Simulation summary

| Crystal | Symmetry | experiment | Theory | Result |
|---|---|---|---|---|
| lithium europium magnesium germanide Li2EuMg2Ge2 | R-3m | - | r²SCAN | europium site moment 6.89 μB; germanium site moment -0.05 μB |
| cesium gallium zirconium bromide CsGaZrBr6 | P-31c | - | r2SCAN+rVV10 | magnitude of CQ(Ga) 2.71 MHz; frequency of the uppermost Ga NQR line 1.35 MHz; Vzz at the Zr nucleus -0.28 ×10²¹ V/m²; asymmetry parameter η of the Zr EFG tensor 0.00; magnitude of CQ(Zr) 1.21 MHz; frequency of the uppermost Zr NQR line 0.362 MHz |
| Lu2GeO5 | C2/c | - | r2SCAN shifted to the HSE06 gap | zero-frequency electronic refractive index 1.84; clamped-ion dielectric permittivity ε(∞) 3.39; optical constant n at 589 nm 1.86; double refraction at long wavelengths 0.027; refractive-index anisotropy at 589 nm 0.028; Vd 53 |
| C20H20N4 | P-1 | volume 9.86 Å³/atom (293 K, diffraction) | r2SCAN+rVV10 | mean atomic volume 9.1 Å³/atom |
| potassium molybdenum fluoride K2MoF6 | P-3m1 | - | r2SCAN+U | hole effective mass in the ab plane 8.6 m_e; hole effective mass along c 14 m_e |
| Ba7Ru4O15Br2 | R-3m | - | r²SCAN | electron occupation of the 4p subshell per bromine atom 5.7; DOS-weighted average of E − EF over occupied Br 4p states -3.82 eV |
| MgGaAl6 intermetallic | Amm2 | - | r²SCAN | electron occupation of the 4s subshell per gallium atom 1.2; DOS-weighted average of E − EF over occupied Ga 4s states -5.98 eV; electron occupation of the 4p subshell per gallium atom 2.3; DOS-weighted average of E − EF over occupied Ga 4p states -4.03 eV; electron occupation of the 3p subshell per aluminum atom 2.1; DOS-weighted average of E − EF over occupied Al 3p states -4.31 eV |
| TiRhAl intermetallic | P6_3/mmc | - | r²SCAN | Re εr at 633 nm wavelength -7.0; imaginary permittivity ε″ at 633 nm 25 |
| potassium uranium zirconium oxide K3U2ZrO9 | P3m1 | - | r2SCAN+U | ⟨q_Bader⟩(K) 0.85 e; ⟨q_Bader⟩(U) 2.93 e; ⟨q_Bader⟩(Zr) 2.68 e; ⟨q_Bader⟩(O) -1.23 e |
| Cu3(P2O7)2 | P-1 | - | r²SCAN | ΘCW -1.3 K |
| C15H18N2O2 | P1 | - | r2SCAN+rVV10 | electron DOS effective mass 5.3 m_e; effective density of states in the conduction band at 300 K 3.1e+20 cm^-3; gap to the next-higher conduction band 0.12 eV; mh* 20 m_e; valence band DOS mass 14 m_e; VB effective density of states at 300 K 1.4e+21 cm^-3 |
| SrMg9Al3 | C2/m | - | r²SCAN | plasma frequency ωp 4.63 eV; Fermi velocity vF (rms) 7.21 ×10⁵ m/s; interconnect figure of merit ρλ 17.9 ×10⁻¹⁶ Ω m²; lowest free-carrier plasma energy 4.00 eV; largest principal plasma frequency 5.51 eV; resistivity–mean free path product along the best axis 13.8 ×10⁻¹⁶ Ω m² |
| lithium copper hydride Li3CuH4 | Pmn2_1 | - | r2SCAN shifted to the HSE06 gap | zero-frequency electronic refractive index 2.03; clamped-ion dielectric permittivity ε(∞) 4.12; optical constant n at 589 nm 2.13; double refraction at long wavelengths 0.049; refractive-index anisotropy at 589 nm 0.060; Vd 13 |
| MnPd4Cu4 intermetallic | I4/mmm | - | r²SCAN | magnetic moment 0.51 μ_B/atom |
| Cu3(SeO3)2I2 | C2/m | - | r2SCAN+rVV10 | electron effective mass along the b axis 0.66 m_e; effective mass of electrons at an angle of 3° to the normal of the ab plane 2.1 m_e; electron effective mass along a direction 3° from [100] 3.7 m_e |
| C8H9FN6O | P-1 | - | r2SCAN+rVV10 shifted to the HSE06 gap | zero-frequency electronic refractive index 1.79; clamped-ion dielectric permittivity ε(∞) 3.19; optical constant n at 589 nm 1.84; double refraction at long wavelengths 0.453; refractive-index anisotropy at 589 nm 0.512; Vd 21 |